DFT results

scandium ruthenium germanide (Sc<sub>6</sub>Ru<sub>5</sub>Ge) in #71 was studied in PBEsol+DMFT, where its calculated band gap equals 0.0 eV. A (0 1 0)-oriented surface of Ti-Ta-In compound Ti<sub>6</sub>TaIn<sub>5</sub> in #65 (19.7 Å film) was studied in HSE06, where its calculated band gap equals 0.0 eV. The (101) surface of ZrTa2Si2 in P4/mbm (9.3 Å film) was studied in PBEsol, where its calculated band gap equals 0.0 eV. A (1 1 0)-oriented surface of Ta-W-Mo compound Ta<sub>3</sub>W<sub>4</sub>Mo in #123 (11.3 Å film) was studied in HSE06, where its calculated band gap equals 0.0 eV. Within HSE06, the Co-Pt-Ni compound Co<sub>5</sub>PtNi<sub>2</sub> in #8 is found to have a calculated band gap of 0.0 eV. A (11-20)-oriented surface of calcium gold arsenide (CaAuAs) in #187 (15.2 Å film) was studied in HSE06, where its calculated band gap equals 0.0 eV. Within HSE12s, the (001) surface of Ti4In2C in I41/amd (19.1 Å film) is found to have a calculated band gap of 0.0 eV. the Rh-Co-Al compound Rh<sub>3</sub>Co<sub>2</sub>Al<sub>5</sub> in #10 was studied in PBEsol, where its calculated band gap equals 0.0 eV. Within PBEsol, a (0 0 1)-oriented surface of lanthanum aluminum germanide (La<sub>8</sub>Al<sub>2</sub>Ge) in #12 (13.4 Å film) is found to have a calculated band gap of 0.0 eV. Within HSEsol, the (100) surface of Mo2RuTe4 in P-1 (13.8 Å film) is found to have a calculated band gap of 0.6 eV. A sheet of BiSbS3 in C2/m (2 layers) was studied in HSE06+D3, where its calculated band gap equals 1.8 eV. The (110) surface of TiIrZn2 in F-43m (6.5 Å film) was studied in optB88-vdW, where its calculated band gap equals 0.0 eV. The (110) surface of CdHgS2 in I-42d (6.2 Å film) was studied in r2SCAN+SOC, where its calculated band gap equals 1.6 eV. Within HSE06, a (1 0 0)-oriented surface of Li<sub>4</sub>CuNBr<sub>2</sub> in #71 (3.6 Å film) is found to have a calculated band gap of 3.0 eV. Within LDA, a (1 1 0)-oriented surface of Co-Pt compound CoPt<sub>3</sub> in #47 (4.4 Å film) is found to have a calculated band gap of 0.0 eV. MgHN in #40 was studied in mBEEF, where its calculated band gap equals 3.5 eV. A (0 0 1)-oriented surface of Ni-Cu compound NiCu in #141 (8.7 Å film) was studied in r2SCAN, where its calculated band gap equals 0.0 eV. Ag<sub>4</sub>Cd<sub>2</sub>SnPbTe<sub>8</sub> in #38 was studied in LDA, where its calculated band gap equals 0.0 eV. Within HSE06, a film, in (100) orientation, of tin telluride (SnTe<sub>5</sub>) (about 11 Å thick) is found to have a calculated band gap of 0.0 eV. A (1 0 0)-oriented surface of Ca-La-Zn compound CaLaZn in #107 (5.4 Å film) was studied in PBEsol, where its calculated band gap equals 0.0 eV. the Ti-Ni-Pt-Bi compound Ti<sub>3</sub>Ni<sub>2</sub>Pt<sub>2</sub>Bi<sub>4</sub> in #5 was studied in HSE06, where its calculated band gap equals 0.7 eV. A (0 0 1)-oriented surface of Mg-Sc-Pt compound MgScPt in #62 (12.4 Å film) was studied in HSE06, where its calculated band gap equals 0.0 eV. Within PBEsol, a (0 0 1)-oriented surface of tantalum aluminum carbide (Ta<sub>3</sub>Al<sub>2</sub>C) in #213 (8.8 Å film) is found to have a calculated band gap of 0.0 eV. Within HSE06, a (1 0 0)-oriented surface of Rb<sub>5</sub>H<sub>3</sub>Cl<sub>2</sub> in #12 (12.5 Å film) is found to have a calculated band gap of 3.1 eV. Within HSE06, TlCdInBr6 in P312 is found to have a calculated band gap of 3.5 eV. Within HSE06, a film, in (110) orientation, of Ba-Y-Ag compound BaY<sub>2</sub>Ag<sub>3</sub> (about 8 Å thick (on the ordered crystal's own axes)) is found to have a calculated band gap of 0.0 eV. The (010) surface of SrZnO2 in Pnma (8.3 Å film) was studied in r2SCAN, where its calculated band gap equals 2.0 eV. Measurements on SrZnO2 (Pnma) find a band gap of 3.95 eV (nanostructure, optical absorption edge). Within M06-SX, Cs<sub>2</sub>SnBr<sub>4</sub>I<sub>2</sub> in #139 is found to have a calculated band gap of 2.2 eV. As measured, Cs2SnBr4I2 (alloy, Fm-3m) has an optical gap of 1.63 eV (film, UV-vis-NIR absorption edge). cesium potassium silver antimonide (Cs<sub>3</sub>K<sub>2</sub>AgSb<sub>2</sub>) in #12 was studied in HSE06, where its calculated band gap equals 1.5 eV. A sheet of C in P6/mmm (1 layer) was studied in PBEsol, where its calculated band gap equals 0.0 eV. When C (graphene, P6/mmm) is measured, the band gap is 0.26 eV (film, epitaxial monolayer on SiC, substrate-induced gap). Within rev-vdW-DF2, Ba<sub>3</sub>Sr<sub>3</sub>BiSb<sub>2</sub>Cl<sub>3</sub> in #8 is found to have a calculated band gap of 0.9 eV. Within HISS, a (100) film of InGa3 (about 8 Å thick ({110} on the underlying tetragonal axes), with Zn for the outermost Ga) is found to have a calculated band gap of 0.0 eV.